DFT results

| crystal | symmetry | case | method | remark | result | experiment |
|---|---|---|---|---|---|---|
| BaSnO<sub>3</sub> | No. 167 | - | r²SCAN | - | volume 14 Å³ per atom | BaSnO3 (Pm-3m): volume = 13.87 Å³/atom (diffraction) |
| TaNbMnB<sub>4</sub> | No. 44 | - | PBEsol | - | B<sub>0</sub> 287 GPa | - |
| wurtzite ZnTe | - | P substitutional on Zn (PZn), 1 of 18 replaced | HSE06 | - | computed width of the largest electronic gap close to E<sub>F</sub> 1.060 eV; computed ε(lowest unoccupied) − ε(highest occupied) 1.060 eV; net spin magnetisation per cell 1 Bohr magnetons; largest on-site spin moment 0.473 Bohr magnetons | ZnTe (P63mc): band gap = 2.3 eV (nanostructure, micro-photoluminescence of single nanowires at room temperature) |
| W3Si4 | I4/mmm | (100) surface, 4.8 Å film | r2SCAN+SOC | - | computed VBM–CBM gap 0.0 eV | - |
| Sc<sub>4</sub>As<sub>3</sub>S | No. 65 | neutral S monovacancy (VS), 32-atom host supercell, chemical potentials taken from the elemental phases | r2SCAN+SOC | doubtful: it includes the strain energy of another functional's geometry | defect formation energy 4.8 eV | - |
| PdAuO2 | P63/mmc | neutral Au-on-Pd antisite, 32-atom cell, from the pure elements | rVV10 | - | defect formation energy 1.5 eV | - |
| RhPt2Al3 | P4/mmm | (110) surface, 4.1 Å film | PBEsol+DMFT | - | computed VBM–CBM gap 0.0 eV | - |
| FeCo<sub>4</sub> | No. 87 | (100) slab, 9.4 Å thick film | HSE06 | - | density of electronic states g(E) within roughly 0.2 eV on either side of the Fermi level 0.311 states/eV per atom; spin polarization near E<sub>F</sub> -27.07 %; largest on-site spin moment 3.369 Bohr magnetons | - |
| MgRuIrGe | No. 216 | (110) slab, 8.5 Å thick film | PBEsol | - | computed VBM–CBM gap 0.0 eV | - |
| Sc<sub>2</sub>Zr<sub>3</sub>Zn<sub>2</sub> | No. 160 | (11-20) slab, 11.9 Å thick film | HSE03 | - | computed VBM–CBM gap 0.0 eV | - |
| Ti<sub>2</sub>Co<sub>3</sub>NiAl<sub>10</sub> | No. 38 | - | rVV10 | - | density of electronic states g(E) within roughly 0.4 eV on either side of the Fermi level 0.462 states/eV per atom | - |
| HfSTe | No. 156 | free-standing 2D crystal, layer count 1 | r²SCAN | - | electron affinity 4.6 eV | - |
| VNiGe | No. 11 | (001) slab, 20.1 Å thick film | HSE06 | - | E<sub>vac</sub> − E<sub>F</sub> 4.1 eV | - |
| CsMnO<sub>6</sub>At | No. 149 | neutral Li at an interstitial site (Li<sub>i</sub>), 27-atom host supercell | r²SCAN | - | maximum atomic displacement in the host lattice 0.335 Å | - |
| Hf2Ru6C | Fm-3m | neutral Ru-on-Hf antisite, 36-atom cell, from the pure elements | PBEsol | - | defect formation energy 1.8 eV | - |
| Rb<sub>2</sub>O | No. 166 | (11-20) slab, 8.3 Å thick film | AM05 | - | electron affinity 0.5 eV | - |
| Sc<sub>2</sub>FeCo<sub>3</sub> | No. 166 | Ni substitutional on Fe (NiFe), 1 of 4 replaced | HSE06 | - | density of electronic states g(E) within roughly 0.4 eV on either side of the Fermi level 0.402 states/eV per atom; spin polarization near E<sub>F</sub> -26.33 %; net spin magnetisation per cell 19.54 Bohr magnetons; largest on-site spin moment 2.953 Bohr magnetons | - |
| Mg2Pb2SnS5 | R3m | neutral Pb vacancy (site 1 of 2), 30-atom cell, from the pure elements | PET-OMat-S (machine-learned potential) | - | defect formation energy 1.2 eV | - |
| Y<sub>2</sub>ScTi<sub>3</sub>Pt<sub>3</sub> | No. 38 | - | SevenNet-l3i5 (machine-learned potential) | - | B<sub>0</sub> 110 GPa | - |
| Hg<sub>3</sub>ZnSe<sub>2</sub>Te<sub>2</sub> | No. 160 | - | r²SCAN | - | unit-cell edge length a 4.418 Å; lattice parameter c 43.66 Å; volumetric mass density 7.291 g cm⁻³; average nearest-neighbour interatomic distance 2.667 Å; shortest interatomic distance d<sub>min</sub> 2.625 Å | - |
| K<sub>2</sub>NaGa<sub>3</sub>Te<sub>6</sub> | No. 12 | - | r²SCAN | doubtful: the cell and its end members may not have kept one structure | ΔE<sub>mix</sub> vs. R-3m NaGaTe<sub>2</sub> and R-3m KGaTe<sub>2</sub> 6.091 meV per atom | - |
| tialite (Al<sub>2</sub>TiO<sub>5</sub>) | - | Hf substitutional on Ti (HfTi), 1 of 6 replaced | r²SCAN | doubtful: two programs disagree under PBEsol | ΔE<sub>sub</sub> -0.7 eV | - |
| Rh2Zn4GeSi | P-6m2 | - | HSE06 | - | computed VBM–CBM gap 0.0 eV | - |
| β-HgS | - | Na substitutional on Hg (NaHg), 1 of 16 replaced | PBEsol | - | ΔE<sub>sub</sub> -0.7 eV | - |